DFT results

According to WC, TaZn2 (space group Fd-3m) has a DOS within ~0.2 eV of E_F of 0.404 states/eV per atom.
According to r2SCAN+rVV10, silicon (Si) (space group Cmcm) has an atomic volume of 15.8 Å^3/atom. As measured, Si (Fd-3m) has a volume of 20.02 Å³/atom (diffraction).
At the MACE-MPA-0 (machine-learned potential) level, lead orthogermanate (Pb2GeO4) (space group I4/mmm) shows an atomic volume of 14.3 Å^3/atom.
According to PBEsol, In2Al2NAs3 (space group Cmmm) has an atomic volume of 18.2 Å^3/atom.
At the PBEsol level, Au2PdSn4 (space group R-3m) shows a heat of formation of -0.28 eV atom⁻¹.
According to MS-PBEl, ZnNi6Fe (space group P4/mmm) (remark: doubtful: it includes the strain energy of another functional's geometry) has a heat of formation of -0.13 eV atom⁻¹.
At the PBEsol+DMFT level, GaNiMgO4 (space group Imma) shows a largest long-lived d-shell local moment in the paramagnetic state of 0.957 μ_B, a maximum equal-time d-shell moment of 1.368 μ_B and a quasiparticle mass enhancement of 3.959.
At the SevenNet-l3i5 (machine-learned potential) level, Rh2PbS6 (space group P-31m) (remark: doubtful: it relaxed to a cell whose proportions differ from the given one's by over 8%) shows an atomic volume of 20.2 Å^3/atom.
According to PET-OMat-S (machine-learned potential), VCu3 (space group Pm-3m) has a G_H of 17.08 GPa, a polycrystalline Young's modulus (Hill) of 48.78 GPa, an elastic constant C11 of 115.5 GPa, an elastic constant C12 of 111.9 GPa, an elastic constant C44 of 48.57 GPa and a Poisson's ratio (Voigt–Reuss–Hill average) of 0.428.
According to PBEsol, Mn3NiSi4 (space group R3) has a ρ_calc of 6.299 g cm⁻³, a mean nearest-neighbor separation of 2.274 angstrom, a lattice parameter a of 6.291 angstrom, a cell length c of 7.748 angstrom and an average distance from the Mn site to its 13 nearest neighbors of 2.549 angstrom.
At the r²SCAN level, AuAgCu6In4 (space group P3m1) shows an atomic volume of 16.0 Å^3/atom.
At the r²SCAN level, ZrBaN2 (space group I-42d) shows a computed E_g^dir of 2.701 eV. Experiment gives ZrBaN2 (P4/nmm) a smallest direct gap of 1.99 eV (298 K, diffuse reflectance).
According to HSE06+D3(BJ), CuSnO2 (space group C2/m) (-1.5% biaxial strain in the (010) plane) has a maximum local spin moment of 0.707 μ_B.
At the PBEsol level, Y2LaB6 (space group R-3m) (+2% biaxial strain in the (0001) plane) shows a DOS within ~0.2 eV of E_F of 0.425 states/eV per atom and an average in-plane normal stress (+ tensile, − compressive) of 4.150 GPa.
At the r²SCAN level, GaAl6ScN8 (space group P3m1) shows a m_e* of 1.04 m_0.
At the HSE06+D3 level, Sc6S2Se2Te5 (space group C2/m) (at 1.5 GPa) shows a computed E_g^dir of 1.344 eV.